According to DFT-LDA, Na4I3F (Pm-3m) has an enthalpy of formation of -1.66 eV atom⁻¹.
According to HSE06@PBE, B1 strontium oxide (at 6 GPa) has a calculated smallest valence-to-conduction band gap at the same k-point of 5.025 eV. When SrO (Fm-3m) is measured, the smallest direct gap is 5.79 eV (at X, at an unstated temperature, by optical measurements, on a single crystal).
At the GW (G0W0 from PBE) level, SiGe (P-6m2) shows a calculated smallest valence-to-conduction band gap at the same k-point of 1.105 eV.
At the GGA-PBE level, TiSiC2 (P-4m2) (remark: without LO-TO splitting) shows a highest phonon wavenumber at q = 0 (without LO–TO splitting) of 802 cm-1.